DFT results

Task: estimate the PBE+D3(BJ) result for Mo4Se3Te5 (space group Pm).
Answer: lattice parameter a 6.107 Å, b lattice parameter 3.379 Å, lattice parameter c 13.04 Å and lattice parameter β (conventional cell) 90.66 degrees

Task: estimate the RPBE result for YCrO3 (space group Pnma) (remark: not the ground state).
Answer: total magnetic moment per atom 0.60 μB/atom

Task: estimate the DFT-r2SCAN result for SnZrGe4Si2O16 (space group Cm, #8).
Answer: formation energy from the elements -2.27 eV per atom

Task: estimate the DFT-r2SCAN result for a neutral Hf-on-Re antisite in HfReSi (space group P31m) (27-atom cell, from the pure elements).
Answer: E_form 1.62 eV

Task: estimate the PET-OMat-S (machine-learned potential) result for TaYBe2Si2 (space group P-3m1, #164).
Answer: formation energy from the elements -0.52 eV per atom

Q: What does DFT-PBE give for tetragonal HfO2 (100) (10.8 Å thin film)?
A: The calculated minimum direct band gap is 3.871 eV.
As measured, bulk HfO2 (phase not stated) has a smallest direct gap of 5.9 eV.

Q: What does r2SCAN+D3(BJ)-ATM give for silver substituting for magnesium in ordered Mg0.5Zn0.5O (space group Pmc21, #26) (site fraction 1/8)?
A: The net spin magnetisation per cell is 1 μ_B and the highest spin moment of any atom is 0.317 μ_B.

Q: What does HSE06@PBE give for the (001) surface of ZrGeO4 (space group I41/a) (7.9 Å film)?
A: The calculated minimum direct band gap is 5.949 eV.

Task: estimate the revPBE result for GaInAsSb (space group P3m1) (remark: doubtful: it includes the strain energy of another functional's geometry).
Answer: formation energy from the elements -0.22 eV per atom

Q: What does PET-MAD-S 1.6+D3(BJ) (machine-learned potential) give for zinc-blende InP (space group F-43m)?
A: The atomic volume is 25.4 A^3/atom.
In experiments on it, the volume is 25.27 Å³/atom (diffraction).

Task: estimate the DFT (LDA) result for the (110) surface of CoAgAl2 (space group P4/mmm) (4.0 Å film) (remark: doubtful).
Answer: total magnetic moment per atom 0.04 μB/atom

Task: estimate the DFT (LDA) result for θ-Al2O3.
Answer: atomic volume 9.2 A^3/atom
In experiments on it, the volume is 9.37 Å³/atom (diffraction).

Task: estimate the DFT-PBEsol result for the (010) surface of MoAg (space group P21/m) (12.3 Å film).
Answer: electronic density of states near the Fermi level (within about 0.2 eV) 0.712 states/eV per atom

Task: estimate the CHGNet 0.3.0 (machine-learned potential) result for SnMnCa (100) (space group P4/nmm, #129) (11.1 Å thin film) (remark: not the ground state).
Answer: surface formation energy 0.64 J m⁻²

Task: estimate the DFT-PBEsol result for MoTiN2O2 (space group C2/m, #12).
Answer: formation energy from the elements -1.62 eV per atom

Q: What does DFT-PBEsol give for molybdenum substituting for tantalum (site 2 of 2) in WTa3N4 (space group P-6m2, #187) (site fraction 1/12) (remark: doubtful: the cell isn't fully relaxed)?
A: The electronic density of states near the Fermi level (within about 0.4 eV) is 0.325 states/eV per atom.